DFT results

AgAsMn2Te4 in I-42m by optB86b-vdW (remark: not the ground state) → largest atomic spin magnetic moment 4.074 Bohr magnetons
AgFeO2(001) slab in C2/c, 9.9 Å film by HSE06 (remark: doubtful: the run may have ended in a false, metastable or unconverged electronic or spin state) → largest atomic spin magnetic moment 2.562 Bohr magnetons
CuZnF5 in C2/c by WC (remark: not the ground state; doubtful: the moment doesn't fit the electron count, so bands are partly filled on this k-mesh) → largest atomic spin magnetic moment 0.767 Bohr magnetons
Br3CsMn in P6_3/mmc by r2SCAN+rVV10 (remark: not the ground state) → largest atomic spin magnetic moment 4.608 Bohr magnetons [experiment: ordered moment 3.5 μB (CsNiCl3 type, for Mn, 4.5 K)]
Gd2O4Sr in Fd-3m by r2SCAN → largest atomic spin magnetic moment 6.746 Bohr magnetons [experiment: Gd2O4Sr (Pnma): ordered moment 6.8 μB (for Gd, 1.6 K, powder neutron diffraction)]
KNiIrCl6 in P312 by LDA → largest atomic spin magnetic moment 1.364 Bohr magnetons
CrN2(11-20) slab in P-6m2, 8.0 Å film by r2SCAN (remark: doubtful) → largest atomic spin magnetic moment 2.458 Bohr magnetons
Cs4O4Ru(001) slab in I4/m, 11.8 Å film by BEEF-vdW (remark: not the ground state) → largest atomic spin magnetic moment 1.317 Bohr magnetons